First-principles data

Compound  Symmetry  System  Functional  Remark  Formation energy [eV per atom]  observed
K2TiCl6 (potassium hexachlorotitanate)  P21/c, #14  -  MACE-MPA-0 (machine-learned potential)  -  -1.92  K2TiCl6 (Fm-3m): formation enthalpy -1747 kJ/mol
Ge6Sn2Se7Te  Pm  -  DFT-PBE  doubtful: it includes the strain energy of another functional's geometry  -0.26  -
Al3AsSb2  Imm2, #44  -  DFT-PBEsol  -  -0.21  -
Zr3STe5  P3m1, #156  -  PBE+D3(BJ)  -  -1.01  -
ordered Zr0.25Ti0.75Si2  Amm2, #38  -  SevenNet-l3i5 (machine-learned potential)  -  -0.60  -
Fe2Ni  Fm-3m, #225  -  r2SCAN+rVV10  -  0.43  -
ordered WS1.25Se0.75  Cm, #8  Cm order with 40% unlike pairs  PET-MAD-S 1.6+D3(BJ) (machine-learned potential)  -  -0.86  -
CuHP2O6  R32, #155  -  DFT-PBEsol  -  -1.09  -
CoTiGe2Si2  R3m, #160  -  MACE-MPA-0 (machine-learned potential)  -  -0.28  -
AlTaO4 (aluminum tantalate)  I41/amd, #141  -  MACE-MPA-0 (machine-learned potential)  -  -3.00  -
SbBN2  P-6m2, #187  -  DFT (LDA)  -  1.13  -
SrMg2  P63/mmc  -  DFT-PBE  doubtful: it includes the strain energy of another functional's geometry  -0.09  formation enthalpy -0.0738 eV per atom
Rb4Pd3Ni3S8  C2  -  SevenNet-0 (machine-learned potential)  -  -0.75  -
ordered ZnSe0.4Te0.6  I-4m2, #119  -  PET-OMAD-S (machine-learned potential)  -  -0.49  -
AlSc2BN4  Pm, #6  -  SCAN  doubtful: it includes the strain energy of another functional's geometry  -1.38  -
TaScO2Te2  P3m1, #156  -  DFT-PBE  doubtful: it includes the strain energy of another functional's geometry  -1.51  -
AlBiO3  R3m, #160  -  DFT-PBE  -  -2.04  -
Al2Ga2N3Sb  P3m1, #156  -  DFT-PBEsol  doubtful: it includes the strain energy of another functional's geometry  -0.81  -
Sn2C3Si3  P3m1, #156  -  DFT-PBEsol  -  1.17  -
h-MgO  P63/mmc  -  SevenNet-l3i5 (machine-learned potential)  -  -2.66  MgO (fcc, Fm-3m): formation enthalpy -143.84 kcal/mol (298 K)
ordered Na0.5Li0.5SbF6  R-3m, #166  -  PBE+D3(BJ)  doubtful: it includes the strain energy of another functional's geometry  -2.38  -
MgP2W2O10  P1, #1  -  DFT-PBE  -  -2.03  -
Th2PtAu3  P-6m2  -  DFT-r2SCAN  -  -0.87  -
La2GeSiO7  Cm, #8  -  WC  -  -2.83  -